DFT results

Q: What does PBE give for wurtzite indium(III) antimonide ((11-20) plane strained biaxially by +3.6%)?
A: The min. optical phonon freq. at Γ (imag. as negative) is 33.37 1/cm.

Task: estimate the PBEsol result for DyBi2O4Br (P4/mmm) (fixed DyBi2O4Cl cell).
Answer: maximum site-projected spin moment 4.907 Bohr magnetons

Q: What does WC give for Ta2NbSi6 (C222) (-1.5% biaxial strain in the (001) plane) (remark: doubtful: it includes the strain energy of another functional's geometry)?
A: The strain energy per atom is 0.690 meV atom⁻¹.

Q: What does PBE give for TiGeO4 (Cmmm) ((001) plane strained biaxially by -0.8%)?
A: The volume per atom is 10.1 Å3/atom.

Task: estimate the PBE result for beta-Y2Si2O7 (C2/m).
Answer: a-axis length 6.918 Å, lattice constant b 9.058 Å, lattice constant c 4.791 Å, crystallographic density Dx 3.913 g cm⁻³, average nearest-neighbor distance 1.762 Å and interaxial angle β in the conventional cell 102.0 deg
In experiments on Y2Si2O7 (C2/m), a = 6.875, b = 8.97, c = 4.721 Å (powder diffraction, on the paper's own axes) and the density is 4.05 g/cm³ (keiviite, monoclinic, thortveitite group).

Q: What does rev-vdW-DF2 give for SnZnS2 (P-6m2)?
A: The volume per atom is 27.3 Å3/atom.

Task: estimate the PBEsol result for magnesium dititanate (MgTi2O5) (Cmcm) (fixed MgZr2O5 cell).
Answer: calculated smallest direct gap 2.484 eV
Experiment gives unstrained MgTi2O5 (Cmcm) a band gap of 3.6 eV (298 K).

Q: What does PBEsol give for Mn6PbGaC2 (P4/mmm)?
A: The net magnetic moment μ is 0.88 μB/atom.

Task: estimate the HSE06@PBE result for In2BrI (Cm).
Answer: calculated smallest direct gap 1.040 eV

Q: What does PET-OMat-S (machine-learned potential) give for Co3Ni2Si10 (R-3m) ((11-20) plane strained biaxially by -4.5%)?
A: The strain energy per atom is 50.71 meV atom⁻¹ and the average in-plane normal stress (+ tensile, − compressive) is -15.62 GPa.

Task: estimate the PBE+D2 result for VSi (F-43m).
Answer: calculated band-gap energy 0.00 eV

Q: What does PBE give for PtNi3 (P2/m) (at a pressure of 12 GPa)?
A: The density of states within about 0.2 eV of the Fermi energy is 1.376 states/eV per atom, the mean Fermi velocity ⟨vF⟩ is 2.772 10⁵ m/s, the spin polarization near the Fermi level is -49.66 % and the maximum site-projected spin moment is 0.661 Bohr magnetons.

Task: estimate the vdW-DF-C09 result for Hf5AlSiC3 (R3m).
Answer: formation energy per atom -0.90 eV per atom

Q: What does revPBE give for ScRuCd2 (Fm-3m) (fixed ScRuGa2 cell)?
A: The calculated band-gap energy is 0.00 eV.

Task: estimate the PBE result for TiFeP (Pnma).
Answer: volume per atom 12.3 Å3/atom

Q: What does GW (G0W0@PBE) give for HfPtS4 (P2/m) ((100) plane strained biaxially by +1.5%)?
A: The calculated band-gap energy is 1.30 eV.

Task: estimate the LDA result for tungsten(IV) selenide (WSe2) (P4_2/mnm).
Answer: min. optical phonon freq. at Γ (imag. as negative) -54.15 1/cm

Task: estimate the r2SCAN result for WTi3O8 (C2/m) ((001) plane strained biaxially by +2%).
Answer: net magnetic moment μ 0.17 μB/atom

Q: What does SCAN give for anatase hafnium dioxide?
A: The volume per atom is 13.7 Å3/atom.
In experiments on HfO2 (P21/c), the volume is 11.53 Å³/atom (diffraction).

Q: What does GFN1-xTB (tight binding) give for 2H-indium(III) arsenide (ε_biax = +1% in the (0001) plane, all other strains zero)?
A: The strain energy per atom is 2.044 meV atom⁻¹ and the average in-plane normal stress (+ tensile, − compressive) is 1.148 GPa.

Task: estimate the LDA result for bixbyite In2O3 (Ia-3) (remark: doubtful: it includes the strain energy of another functional's geometry).
Answer: formation energy per atom -1.83 eV per atom
Experiment gives In2O3 (Ia-3) a formation enthalpy of -926 kJ/mol (C-M2O3 type, 298 K).

Q: What does PBEsol give for cubic Laves phase ScAl2?
A: The density of states within about 0.2 eV of the Fermi energy is 0.606 states/eV per atom, the isotropically averaged Drude plasma energy is 3.977 eV and the mean ρ0 × λ over crystal directions is 13.88 10⁻¹⁶ Ω m².

Task: estimate the rSCAN result for Hf2TiIrSi4 (Pm).
Answer: calculated band-gap energy 0.00 eV

Q: What does MACE-MPA-0 (machine-learned potential) give for Sc3NO3 (R-3m)?
A: The min. optical phonon freq. at Γ (imag. as negative) is 125.6 1/cm.

Q: What does PBEsol give for Li2NbBiO6 (R3) ((0001) plane strained biaxially by +1.5%)?
A: The volume per atom is 12.1 Å3/atom.

Task: estimate the PBEsol result for SnSiO4 (C2).
Answer: calculated band-gap energy 2.97 eV

Task: estimate the PBEsol result for anti-Ruddlesden-Popper Ca4Sb2O (I4/mmm) ((001) plane strained biaxially by -3%).
Answer: calculated smallest direct gap 0.967 eV

Q: What does PBE+D3(BJ) give for La2S2Se (P-3m1)?
A: The volume per atom is 37.0 Å3/atom.

Q: What does PBEsol give for CdTiPAs (R3m) (remark: without LO-TO splitting)?
A: The highest-frequency Γ mode without LO–TO splitting is 430 1/cm.

Task: estimate the LDA result for MnP-type PdSi (Pnma).
Answer: volume per atom 14.3 Å3/atom
In experiments on it, the volume is 14.65 Å³/atom (diffraction).

Q: What does PBEsol give for BaPbHf2O6 (P4/mmm) (remark: doubtful: it includes the strain energy of another functional's geometry)?
A: The formation energy per atom is -2.96 eV per atom.

Q: What does PBEsol give for BaSnCO (P3m1) (remark: without LO-TO splitting)?
A: The highest-frequency Γ mode without LO–TO splitting is 491 1/cm.